Computed values

| Compound | Symmetry | System | Functional | Theoretical band gap [eV] | experimental value |
|---|---|---|---|---|---|
| LuNaSSe (1 1 0) surface | No. 109 | 11.9-Å-thick slab | HSE06@PBE | 3.20 | - |
| beta-GaAlO<sub>3</sub> (1 0 0) surface | - | 17.3-Å-thick slab | HSE06@PBE | 5.20 | GaAlO3 (alloy, R-3c): band gap 6.45 eV (film, XPS energy-loss onset) |
| rock-salt ScN | Fm-3m | - | r2SCAN | 0.34 | band gap 1.2 eV (rock salt, ARPES) |
| MoSSe | P-3m1 | sheet, 2 layers | optB88-vdW | 0.89 | MoSSe (P3m1): optical gap 1.68 eV (film, 1 layer, photoluminescence) |
| InScGaAlO<sub>6</sub> | No. 146 | - | PBE0 | 5.79 | - |
| Sc5AlN6 | C2/m | - | HSE06+D3(BJ) | 1.14 | - |
| BaSi (barium monosilicide) | No. 63 | (1 0 0)-oriented surface, 9.9-Å-thick slab | revPBE+D3(BJ) | 0.00 | - |
| InGaNAs | R3m | (11-20) surface, 3.7 Å film | PBE+D3(BJ) | 1.39 | - |
| NaLiCa<sub>2</sub>H<sub>2</sub>Si<sub>2</sub>O<sub>8</sub> | No. 1 | - | HSE06@PBE | 6.56 | - |
| LiGaTe<sub>2</sub> (lithium gallium ditelluride) | No. 160 | - | r2SCAN | 0.00 | LiGaTe2 (chalcopyrite, I-42d): band gap 2.31 eV |
| ZrSiS (zirconium silicon sulfide) | No. 129 | (1 0 0)-oriented surface, 3.5-Å-thick slab | PBE | 0.00 | bulk ZrSiS (tetragonal layered, P4/nmm): band gap 0 eV (metallic, no gap) |
| HfZrSe<sub>4</sub> | No. 12 | ultrathin sheet, layer number N = 1 | HSE06@PBE | 1.19 | - |
| TaMo3N4 | - | (10-10) film, about 7 Å thick, with As for the outermost N | LDA | 0.00 | - |
| MgZn<sub>2</sub>S<sub>3</sub> (11-20) surface | No. 156 | 3.9-Å-thick slab | LDA | 3.24 | - |
| wurtzite AlN | P63mc | (10-10) surface, 10.8 Å film | revTPSS | 2.73 | bulk AlN (P63mc): band gap 6.1 eV |
| Li<sub>2</sub>BaSi (1 0 0) surface | No. 59 | 7.0-Å-thick slab | PBE | 0.00 | - |
| Cd<sub>2</sub>Hg<sub>2</sub>MgZn<sub>3</sub>Se<sub>8</sub> | No. 8 | - | LDA | 0.36 | - |
| Li<sub>3</sub>LaBi<sub>2</sub> | No. 164 | - | r2SCAN | 0.32 | - |
| CaBe<sub>2</sub>As<sub>2</sub> | No. 12 | - | HSE06@PBE | 1.36 | - |
| SiCO<sub>4</sub> | No. 9 | - | HSE06@PBE | 8.03 | - |
| Ni<sub>2</sub>SeTe | No. 99 | - | LDA | 0.00 | - |
| vacancy-ordered double perovskite rubidium hexabromotellurate(IV) | - | - | PBE+D3(BJ) | 2.05 | optical gap 2.0 eV (300 K, diffuse reflectance) |
| Ga<sub>2</sub>S<sub>2</sub>Te (1 0 0) surface | No. 109 | 14.5-Å-thick slab | PBE+D3(BJ) | 1.79 | - |
| O1-nickel(IV) oxide | - | ultrathin sheet, 3 monolayers | vdW-DF | 0.87 | - |
| NiPdPt<sub>2</sub>Co<sub>4</sub>O<sub>8</sub> | No. 12 | - | HSEsol | 0.00 | - |
| Sb4Se3Te3 | C2/m | sheet, 1 layer | LDA | 0.54 | bulk Sb2Se1.5Te1.5 (alloy): optical gap 0.09 eV (optical properties) |
| HfTi4N5 | I4/m | (001) surface, 6.5 Å film | r2SCAN | 0.00 | - |
| LaZn2InAs | P4/nmm | (100) surface, 9.4 Å film | PBE | 0.00 | - |
| Mg<sub>3</sub>Cd<sub>3</sub>S<sub>3</sub>Te<sub>2</sub>Se | No. 157 | - | PBE | 1.02 | - |
| InGaAl2N4 | Pm, monoclinic | - | HSE06 | 2.57 | - |
| MgO (magnesium monoxide) | - | (1 1 0)-oriented surface, 4.5-Å-thick slab | PBE0@PBE | 3.60 | bulk MgO (Fm-3m): band gap 7.8 eV (direct) |
| Sc (scandium) | No. 225 | (1 1 1)-oriented surface, 8.1-Å-thick slab | LDA | 0.00 | bulk Sc (P63/mmc): band gap 0 eV (a metal, no gap) |